Experimentally, NiB (Cmcm) has a = 2.925, b = 7.396, c = 2.966 Å (diffraction, on the paper's own axes) and a density of 7.13 g/cm³ (CrB type). GGA-PBEsol gives CrB-type NiB an a-axis length of 2.891 Å, a lattice parameter b of 7.305 Å, a c lattice constant of 2.970 Å, a calculated density of 7.361 g/cm^3, an average nearest-neighbor distance ⟨dNN⟩ of 1.935 Å and a minimum atomic pair distance r_min of 1.788 Å.

LDA gives the (100) surface of MoGeSi (space group Pmn21) (8.4 Å film) an average nearest-neighbor distance ⟨dNN⟩ of 2.494 Å, a film thickness (nucleus to nucleus) of 6.901 Å and a minimum atomic pair distance r_min of 2.435 Å.

GGA-PBE gives the (101) surface of La2BiO2 (space group I4/mmm) (7.7 Å film) a density of states within about 0.2 eV of the Fermi energy of 0.339 states/eV per atom.

r²SCAN predicts that a neutral Na vacancy in NaSb2 (space group Fd-3m) (48-atom cell) (remark: doubtful: the cell's symmetry or starting geometry may have kept it from a lower structure) has an average displacement of first-nearest-neighbor atoms away from the defect site of -0.119 Å and a displacement d_max of the most displaced host atom of 0.825 Å.

GGA-PBE gives rock salt ZnO(110) (7.5 Å thick) (remark: doubtful: it includes the strain energy of another functional's geometry) a surface formation energy of 1.4 J/m².

In experiments on NbN (phase not stated), the work function is 3.92 eV. r2SCAN+rVV10 gives WC-type NbN(11-20) (10.3 Å thick) an E_vac − EF of 4.3 eV.

PET-OMAD-S (machine-learned potential) gives Sc5AlN6 (space group C2/m) (remark: without LO-TO splitting) a maximum zone-center phonon frequency (no LO-TO splitting) of 680 cm^-1.

GGA-PBEsol gives N substituting for O (4-fold site) in monoclinic HfO2 (space group P21/c) (6.25% N) a cell spin magnetic moment of 0.999 Bohr magnetons and a highest spin magnetic moment among all atomic sites of 0.412 Bohr magnetons.

MS2 predicts that MnFePdSi (space group F-43m) has a density of states within about 0.4 eV of the Fermi energy of 0.370 states/eV per atom, a degree of spin polarisation around EF of 71.44 % and a highest spin magnetic moment among all atomic sites of 3.361 Bohr magnetons.

LDA predicts that a neutral Mg_Zn center in Mg2ZnO3 (space group P-3m1) (biaxial ε∥ = +1.2% in (0001) ({111} in cubic indices), 24 atoms/cell, μi from the pure elements) has a ΔEf of -3.0 eV.

HSE06@PBE gives the (100) surface of Sr2Ca2SiGe (space group Pmn21) (9.8 Å film) a calculated lowest direct bandgap of 0.586 eV.

MACE-MPA-0 (machine-learned potential) gives Ni2In3(0001) (space group P-3m1) (21.1 Å thick) a surface formation energy of 0.9 J/m².

Measurements on bulk PbSnS2 (Pnma) find an optical gap of 1.05 eV. HSEsol gives PbSnS2(11-20) (space group R-3m) (6.3 Å thick) a calculated VBM–CBM gap of 0.0 eV.

GGA-PBEsol gives a neutral V_F center in Cs2SiF6 (space group Fm-3m) (36-atom supercell) a cell spin magnetic moment of 0.999 Bohr magnetons and a highest spin magnetic moment among all atomic sites of 0.198 Bohr magnetons.

LDA gives a neutral Pt_Si center in Mg2PtSi (space group P63/mmc) (32-atom supercell) a density of states within about 0.4 eV of the Fermi energy of 0.207 states/eV per atom.

rSCAN gives a sheet of SnSb2Te4 (space group R-3m) (2 layers) a conduction band minimum below the vacuum level of 4.3 eV.

r²SCAN gives Sc2TiSiO7(010) (space group Cm) (13.0 Å thick) a VBM depth below vacuum of 6.5 eV.

LDA gives Ba2Ag2CS(11-20) (space group P-6m2) (4.3 Å thick) a calculated VBM–CBM gap of 0.0 eV.

LDA gives a slab cut parallel to the (110) plane of Ra (≈11 Å thick, Ra → Ba substitution at the outermost Ra sites) a density of states within about 0.2 eV of the Fermi energy of 1.119 states/eV per atom.

r²SCAN predicts that In3AsSb2(100) (space group I-4m2) (9.0 Å thick) has a VBM depth below vacuum of 4.8 eV.

rev-vdW-DF2 predicts that a neutral Mo vacancy (site 4 of 4) in Mo4STe7 (space group P3m1) (36-atom cell, from the pure elements) has a ΔEf of 3.3 eV.

MACE-MPA-0 (machine-learned potential) predicts that Nb6CdIn (space group Pm-3) (remark: doubtful: the cell and its end members may not have kept one structure) has a mixing enthalpy with respect to Pm-3n Nb3In and Pm-3n Nb3Cd of -1.736 meV per atom.

Measurements on SnO (P4/nmm) find an electron affinity of 3.8 eV (printed film about 4 nm thick, UPS). LDA predicts that a sheet of α-SnO (space group P4/nmm) (2 layers) has a conduction band minimum below the vacuum level of 3.6 eV.

GGA-PBE predicts that a B_C center in Ti2CN (space group I41/amd) (dopant: B, 25%) has an a-axis length of 4.302 Å, a c lattice constant of 8.629 Å, an average distance from the dopant site to its 6 nearest neighbors of 2.178 Å and a change in average atomic volume of 1.276 %.